When WMoCl6 (P2/c) is calculated with r2SCAN+U+rVV10, the total magnetic moment per atom is 0.00 μ_B/atom.

We ran r²SCAN on IrSn2 (Fm-3m) (no spin) and found that its mass density is 11.06 g cm⁻³, its E_coh is 4.85 eV atom⁻¹ and its total DOS at the Fermi energy is 0.40 per eV per atom.

We ran r²SCAN on CoNiBe4 (P4/mmm) and found that its mass density is 5.08 g cm⁻³, its E_coh is 4.36 eV atom⁻¹ and its total DOS at the Fermi energy is 0.25 per eV per atom.

We ran r2SCAN+rVV10 on PaNS (P2_13) (without spin polarization) and found that its compression modulus is 138 GPa.

When GePN3 (P2_1) is calculated with r2SCAN+rVV10, the computed bandgap energy is 4.46 eV.

When Na2LiSb (P6_3/mmc) is calculated with r²SCAN, the mass density is 2.82 g cm⁻³, the energy relative to the most stable decomposition products is -4 meV/atom and the E_coh is 2.21 eV atom⁻¹.

Experiment gives CaF2 (Fm-3m) a formation enthalpy of -1215 kJ/mol (fluorite, 298 K). When calcium fluoride (Fm-3m) is calculated with r2SCAN+rVV10, the E_f is -4.29 eV atom⁻¹.

We ran r²SCAN on Ti2CoGa (Fm-3m) and found that its largest site-resolved magnetic moment is 1.78 Bohr magnetons, its volume magnetization μ_0M is 0.00 T, its absolute spin polarisation at the Fermi level is 0.0 % and its lowest energy among non-FM spin configurations, referenced to FM is -25 meV per magnetic atom.

When Mn7Ir6 (I4/mmm) is calculated with r²SCAN, the mass density is 14.37 g cm⁻³, the E_coh is 5.48 eV atom⁻¹ and the total DOS at the Fermi energy is 0.473 per eV per atom.

In the lab, LaMnO3 (Pnma) shows a volume of 12.14 Å³/atom (diffraction). We ran r2SCAN+rVV10 on orthorhombic perovskite lanthanum manganite and found that its average volume per atom is 11.9 Å3/atom.

We ran r²SCAN on UIrSi (Pnma) and found that its total magnetic moment per atom is 0.00 μ_B/atom.

When copper iron sulfide (Pna2_1) is calculated with r²SCAN, the maximum altermagnetic spin splitting is 0.08 eV, the mean altermagnetic spin-splitting energy ⟨ΔE⟩ is 0.011 eV and the E(lowest non-altermagnetic order) − E(lowest altermagnetic order) is 90.8 meV per magnetic atom.

We ran r²SCAN on Li4HgS3 (P4/mmm) and found that its average volume per atom is 21.6 Å3/atom.

We ran r²SCAN on SrLaVTcO6 (Pc) and found that its average volume per atom is 12.2 Å3/atom.

We ran PBE on Heusler Pd2ZrAl (Fm-3m) and found that its average volume per atom is 16.9 Å3/atom.

Experiment gives AgBr (Fm-3m) a volume of 24.07 Å³/atom (diffraction). We ran r²SCAN on silver(I) bromide (P6_3/mmc) and found that its average volume per atom is 28.8 Å3/atom.

When K2Ti3F11 (Amm2) is calculated with r2SCAN+U, the mass density is 2.67 g cm⁻³.

We ran r²SCAN on Th2Zr4H13 (Imm2) and found that its E_f is -0.57 eV atom⁻¹.

When LiAlB2 (R3m) is calculated with r²SCAN, the mass density is 2.08 g cm⁻³, the energy relative to the most stable decomposition products is 63 meV/atom, the E_coh is 4.54 eV atom⁻¹ and the total DOS at the Fermi energy is 0.09 per eV per atom.

When Mn2CrO6 (P1) is calculated with r2SCAN+U, the total magnetic moment per atom is 0.00 μ_B/atom.

We ran r2SCAN linear response, Monte Carlo on PbBiFeSe4 (Imm2) and found that its antiferromagnetic ordering temperature T_N from linear-response exchange parameters is 450 K.

When Bi2S11 (P-1) is calculated with r²SCAN, the average volume per atom is 27.5 Å3/atom.

We ran r²SCAN on r-boron monosulfide and found that its computed direct band gap is 3.59 eV.

Experimentally, AgNbO3 (phase not stated) has a band gap of 2.8 eV (approximate). We ran HSE06 on silver niobium oxide (Cmcm) and found that its computed bandgap energy is 2.42 eV.